DFT results

Sc2Ni2SnSe (No. 160), at the lattice parameters of Sc2Ni2SnTe by DFT-PBEsol (remark: doubtful) → density of states within about 0.2 eV of the Fermi level 0.124 states/eV per atom
VHf2NbO8 (No. 82) by DFT-PBEsol (remark: without LO-TO splitting) → highest zone-center phonon frequency 755 cm⁻¹
Nb4Cr4CN3 (Amm2), +6.75% shear strain between [100] and [010] by DFT-PBEsol → density of states within about 0.4 eV of the Fermi level 0.419 states/eV per atom, energy relative to the unstrained cell 46.45 meV/atom, shear stress 19.78 GPa
Al8P7N (No. 160) by DFT (LDA) → mean electron effective mass 0.34 electron masses
BaAlGeH (No. 156) by PBE0@PBE → computed band gap 1.69 eV
Hg2ZnTe3 (No. 5), ε_biax = +1% in the (001) plane by DFT (LDA) → computed band gap 0.63 eV
GePbCSn (No. 25) by AM05 → density of states within about 0.2 eV of the Fermi level 0.345 states/eV per atom, mean Fermi velocity 6.457 10⁵ m/s
ZrSnSe4, sheet by PW91 → density of states within about 0.2 eV of the Fermi level 0.191 states/eV per atom
In4SeS3 (P1), +1.5% biaxial strain in the (001) plane by HSE06@PBE → computed band gap 1.96 eV
CaNi2P2 (No. 139), +2.4% uniaxial deformation along [001] by DFT-PBE → density of states within about 0.2 eV of the Fermi level 0.456 states/eV per atom, energy relative to the unstrained cell 4.191 meV/atom, uniaxial stress, positive in tension 3.700 GPa
Ba2ScNbO6 (No. 25), (010) in-plane biaxial strain of +2.4%, no out-of-plane cell relaxation by rev-vdW-DF2 (remark: doubtful) → mean electron effective mass 1.18 electron masses
Sc2LuAlO6 (No. 146) by RPBE → hole mass (harmonic mean over directions) 1.968 m_e
Pd5CdAs (P4/mmm), -2.25% uniaxial strain along [001] by DFT-PBEsol → density of states within about 0.2 eV of the Fermi level 0.376 states/eV per atom
Zr6AlSiC4 (No. 187) by DFT-PBEsol → formation energy -0.87 eV per atom
rock-salt ScN by HSEsol → computed smallest direct gap 1.948 eV [experiment: smallest direct gap 2.1 eV (rock-salt)]
2H-CuAlO2 (No. 194) by GLLB-SC → computed band gap 3.40 eV
Cu2InGaO4 (No. 164) by DFT (LDA) → volume 11.9 Å³ per atom
double perovskite Sr2FeCoO6 (No. 225) by DFT-PBE → net magnetic moment 0.56 μB per atom [experiment: SrFe0.5Co0.5O3 (alloy, Pm-3m): saturation moment per atom 0.6 μB]
Li2ZrWO6 (No. 146), ε_biax = -4.5% in the (0001) plane by SevenNet-0+D3(BJ) (machine-learned potential) → energy relative to the unstrained cell 28.16 meV/atom, mean in-plane stress, positive in tension -9.435 GPa
BiTeCl (No. 186), ε_biax = +2% in the (0001) plane by revPBE+D3(BJ) → computed smallest direct gap 1.037 eV [experiment: BiTeCl (P63mc): band gap 0.77 eV (an absorption edge that doping may raise slightly, at 5 K, by infrared transmission, on thin flakes)]
BaSnRu2O6 (No. 123) by DFT-PBE → volume 12.8 Å³ per atom
LiBeSb (No. 194) by PET-MAD-S 1.6 (machine-learned potential) → lowest optical phonon at the zone centre (negative if imaginary) 47.27 cm⁻¹
NbGeCSi (No. 156), at the lattice parameters of TiGeCSi by DFT-PBEsol → density of states within about 0.2 eV of the Fermi level 0.336 states/eV per atom, mean Fermi velocity 6.022 10⁵ m/s
spinel Co3O4, pressure: 4.5 GPa by DFT-HSE06 (remark: doubtful: the step to a band edge, which was taken from another method's bands, may not hold here) → computed smallest direct gap 3.032 eV
InGa3Se2S2 (No. 156), pressure: 4.5 GPa by SevenNet-0+D3(BJ) (machine-learned potential) → volume 21.9 Å³ per atom
In6P3As2Sb (P-4m2), -3.6% uniaxial strain along [110] by DFT-PBEsol → mean transverse strain 1.347 %
Nb4AlN5 (No. 12) by DFT-PBE → mean distance from the Al site to its 6 nearest neighbours 2.052 Å
TaMoC2 (R-3m), +1.2% biaxial strain in the (10-10) plane by PET-OMat-S (machine-learned potential) → volume 11.0 Å³ per atom
Hf2WC3 (No. 139) by MACE-MPA-0 (machine-learned potential) → formation energy -0.63 eV per atom
InGa2AlO6 (No. 146) by MACE-MPA-0 (machine-learned potential) (remark: without LO-TO splitting) → highest zone-center phonon frequency 650 cm⁻¹
NbWMoC3 (P-6m2), P-6m2 order with 14% unlike pairs by PET-OMat-S (machine-learned potential) → formation energy -0.21 eV per atom
WMoN2 (No. 164), ε_biax = -0.5% in the (0001) plane by DFT-PBEsol → strain normal to the (0001) plane 0.318 %